orthorhombic Pb(OH)2 (lead hydroxide) (space group Fdd2, no. 43); PBE; mean atomic volume 13.9 Å³ per atom
Sr2MnMoO6 (space group P21/c); r2SCAN; mean atomic volume 12.7 Å³ per atom [lab value: volume = 12.81 Å³/atom (diffraction)]
monoclinic K2ZrO3 (potassium zirconate) (space group C2/m, no. 12); r2SCAN+rVV10; mean atomic volume 15.2 Å³ per atom [lab value: K2ZrO3 (Pnma): volume = 18.20 Å³/atom (diffraction)]
MgAl2Te4 (space group I-4); r2SCAN+rVV10; mean atomic volume 32.2 Å³ per atom
tetragonal MoCrKF6 (space group I-4m2, no. 119); r2SCAN; mean atomic volume 15.8 Å³ per atom
orthorhombic CrCs2O3 (space group Cmcm, no. 63); r2SCAN; mean atomic volume 19.2 Å³ per atom
BeCrVO4 (space group Pnma); r2SCAN; mean atomic volume 9.1 Å³ per atom
double perovskite ReCoSr2O6; PBE; mean atomic volume 12.5 Å³ per atom [lab value: volume = 12.30 Å³/atom (diffraction)]
hexagonal CaTe (calcium telluride) (space group P63/mmc, no. 194), no spin; PBE; mean atomic volume 33.3 Å³ per atom [lab value: CaTe (Fm-3m): volume = 31.93 Å³/atom (diffraction)]
trigonal In3Yb2Li (space group P3m1, no. 156); r2SCAN; mean atomic volume 25.6 Å³ per atom
monoclinic Al2YLaO6 (space group C2/c, no. 15), no spin; PBE; mean atomic volume 13.7 Å³ per atom
cubic TlRbBr3 (space group Fm-3m, no. 225); HSEsol; mean atomic volume 38.1 Å³ per atom
hexagonal TbRbTe2 (space group P63/mmc, no. 194); PBE; mean atomic volume 38.2 Å³ per atom
NdRhSi (space group I41md); r2SCAN; mean atomic volume 20.9 Å³ per atom
tetragonal MnRh2Sb (space group I4/mmm, no. 139); r2SCAN+rVV10; mean atomic volume 15.1 Å³ per atom
rhombohedral Be4Rh3 (space group R-3, no. 148); r2SCAN; mean atomic volume 10.2 Å³ per atom